DFT results

crystal  space group  expt.  theory  remark  result
Sr2CaWO6  P21/c, #14  -  r2SCAN meta-GGA  -  B_0 128 GPa
In3Ga3As2Se6  Pm, #6  -  r2SCAN+rVV10  -  crystallographic density D_x 5.23 g cm⁻³; energy above the convex hull of competing phases 27 meV per atom; cohesive energy (E_coh) 3.40 eV atom⁻¹
Sr8Al12SnO24  Pm-3m, #221  -  r2SCAN meta-GGA  -  crystallographic density D_x 2.99 g cm⁻³; energy above the convex hull of competing phases -7 meV per atom; cohesive energy (E_coh) 6.02 eV atom⁻¹
Rb11Cu4Nb5Te20  P1, #1  -  r2SCAN+rVV10  -  enthalpy of formation -0.79 eV atom⁻¹
Ba2LaV2O7  I4/mmm, #139  -  r2SCAN meta-GGA  -  crystallographic density D_x 6.40 g cm⁻³; energy above the convex hull of competing phases 7 meV per atom; cohesive energy (E_coh) 6.21 eV atom⁻¹
TiIrGe  Pnma, #62  -  r2SCAN meta-GGA  -  atomic volume 15.2 A^3/atom
PaCoSi  Pnma  -  r2SCAN meta-GGA  -  total magnetic moment per atom 0.00 Bohr magnetons per atom
Ag31Au(SO4)8Te8  R3, #146  -  r2SCANh  -  total magnetic moment per atom 0.00 Bohr magnetons per atom
Sr2FeCrO8  P-1, #2  -  r2SCAN meta-GGA  -  B_0 62 GPa
Ti2GeSi3(0 0 1) surface  Pmmn, #59  -  r2SCAN meta-GGA  on the Ti side of (001), next to Ti  r2SCAN H2O* dissociation barrier 0.67 eV; E_FS(H2O dissociation, adjacent fragments, r²SCAN) -1.41 eV; r2SCAN transition-state energy for H2O dissociation -0.09 eV
Ge9Se16F4  I-4, #82  -  G₀W₀@r2SCAN  -  bandgap calculated with G0W0 3.10 eV
La2Ni2In  Cmmm  La2Ni2In (tetragonal Mo2FeB2 type, P4/mbm): band gap = 0 eV (metallic, no gap)  r2SCAN meta-GGA  -  calculated E_g 0.00 eV